Simulation summary

[GGA-PBEsol] Ga2In4P3As3 (space group Cm), (001) biaxial strain, ε = -0.5%: lattice constant a = 17.95 Å, lattice constant b = 4.106 Å, lattice constant c = 8.251 Å, density = 5.138 g/cm³, mean distance to the nearest neighbour = 2.488 Å, shortest distance from In to its first shell of neighbours = 2.525 Å
[SevenNet-0 (machine-learned potential)] SiC (silicon carbide) (space group Imm2) (remark: without LO-TO splitting): highest zone-center phonon = 940 cm⁻¹; vs experiment: SiC (3-layer polytype, F-43m): highest zone-centre phonon = 795 cm⁻¹ (Raman)
[PBE+D3(BJ)] AgO2 (space group Cmcm): density = 6.440 g/cm³, mean distance to the nearest neighbour = 2.029 Å, lattice constant a = 3.066 Å, lattice constant b = 10.31 Å, lattice constant c = 4.563 Å, mean distance from the Ag site to its 4 nearest neighbours = 2.030 Å
[GGA-PBE] δ-Al3Pd2 (space group P-3m1), (11-20) biaxial strain, ε = -3%: density of states within about 0.2 eV of the Fermi level = 0.233 states/eV per atom
[PET-MAD-S 1.6 (machine-learned potential)] SnTaTe4, 2D sheet: formation energy = -0.3 eV per atom
[LDA] InCuSSe (space group I212121), ε_biax = -4.5% in the (001) plane, all other strains zero: energy relative to the unstrained cell = 50.91 meV/atom, mean in-plane stress, positive in tension = -9.062 GPa
[r²SCAN] VBaI6O18 (space group P1): largest spin moment on one atom = 0.990 μB
[GGA-PBE] Au4SrCTe (space group R3m): computed band gap = 0.0 eV
[SevenNet-0 (machine-learned potential)] MnTiBa2O6 (space group Fm-3m) (remark: not the ground state): lowest optical phonon at the zone centre (negative if imaginary) = -170.7 cm⁻¹
[GGA-PBE] Sr2ZnWO6 (strontium zinc tungstate) (space group Fm-3m), P = 4 GPa: lattice constant a = 7.969 Å, density = 6.832 g/cm³, mean distance to the nearest neighbour = 2.115 Å, shortest distance from O to its first shell of neighbours = 1.922 Å, longest distance from O to its first shell of neighbours = 2.062 Å, change in volume = -2.715 %; vs experiment: Sr2ZnWO6 (Fm-3m) at ambient pressure: a = 7.956 Å (diffraction)
[SevenNet-l3i5 (machine-learned potential)] Bi2VBa (space group I4/mmm): shear modulus (Hill average) = 13.74 GPa, Young's modulus (Hill average) = 36.60 GPa, Poisson's ratio (Hill average) = 0.332, longitudinal speed of sound in a polycrystal = 2.684 km/s, transverse speed of sound in a polycrystal = 1.347 km/s, elastic Debye temperature = 139.9 K
[PBE+U] MnSe2O5 (space group C2/c): formation energy = -1.5 eV per atom
[GGA-PBE] Cu2Sc (space group I4/mmm), (001) biaxial strain, ε = +0.8%: strain normal to the (001) plane = -0.712 %
[PET-MAD-S 1.6 (machine-learned potential)] NbTi6N7 (space group R-3m): volume = 10 Å³ per atom
[GGA-PBE] ordered Mg0.2Cd0.8Te (space group Imm2), ε_biax = +3.6% in the (010) plane, all other strains zero: mean distance to the nearest neighbour = 2.904 Å, shortest distance from Cd to its first shell of neighbours = 2.917 Å, longest distance from Cd to its first shell of neighbours = 2.949 Å
[GGA-PBE] YTaO4 (yttrium tantalate) (space group P-4m2), P = 8 GPa: volume = 11 Å³ per atom; vs experiment: YTaO4 (P2/c) at ambient pressure: volume = 12.25 Å³/atom (diffraction)
[PBE+D3] CdMgAs2O7 (space group C2): electron effective mass = 0.34 electron masses
[revPBE+D3(BJ)] romarchite (tin monoxide), (001) biaxial strain, ε = +0.8% (remark: doubtful: the gap is so narrow that the bands may be crossed or inverted): computed band gap = 0.0 eV; vs experiment: unstrained SnO (P4/nmm): band gap = 0.7 eV (indirect, optical absorption)
[GGA-PBEsol] PtSe2 (platinum diselenide), 2D sheet, at the lattice parameters of PtS2: lowest optical phonon at the zone centre (negative if imaginary) = 179.1 cm⁻¹
[GGA-PBEsol] TiWSi2 (space group Imm2): density of states within about 0.2 eV of the Fermi level = 0.363 states/eV per atom, mean Fermi velocity = 5.239 10⁵ m/s
[rigid-ion Morse (force field)] SnSi2O6 (space group C2), P = 3 GPa: volume = 13 Å³ per atom
[PBE+D3(BJ)] GaVTe4 (space group P-6m2): volume = 25 Å³ per atom
[GGA-PBE] AlCo3 (space group P-6m2): density of states within about 0.2 eV of the Fermi level = 0.748 states/eV per atom, mean Fermi velocity = 3.101 10⁵ m/s, spin polarisation near the Fermi level = -29.98 %, largest spin moment on one atom = 1.661 μB
[MACE-MPA-0 (machine-learned potential)] H2FeO2, 2D sheet, biaxial strain ε∥ = -0.5% (remark: without LO-TO splitting): highest zone-center phonon = 3794 cm⁻¹
[GGA-PBEsol] L12 Al3Lu, ε_biax = +2% in the (001) plane, all other strains zero: mean distance to the nearest neighbour = 2.974 Å, shortest distance from Lu to its first shell of neighbours = 2.974 Å, longest distance from Lu to its first shell of neighbours = 3.004 Å
[GLLB-SC] CdZn5S6 (space group P3m1): electron effective mass = 0.20 electron masses
[LDA] WCoCu (space group P3112), on the lattice of WCoAl: mean distance to the nearest neighbour = 2.560 Å, mean distance from the Cu site to its 12 nearest neighbours = 2.634 Å
[LDA (VWN)] GeS (space group Cmcm): computed band gap = 0.4 eV; vs experiment: GeS (Pnma): band gap = 1.59 eV (single crystal, room-temperature absorption)
[revPBE] Mg4AuAs3 (space group P-6m2): volume = 23 Å³ per atom
[PBE+U] spinel ZnFe2O4 (space group Fd-3m), spins ferromagnetic (remark: doubtful): magnetic moment = 1.4 μB per atom
[PET-OMAD-S (machine-learned potential)] CuPt7 (space group Fm-3m), -1% uniaxial strain along [110]: volume = 15 Å³ per atom; vs experiment: unstrained CuPt7 (Fm-3m): volume = 14.77 Å³/atom (diffraction)
[GGA-PBE] SnNiIn3 (space group Cm): computed band gap = 0.0 eV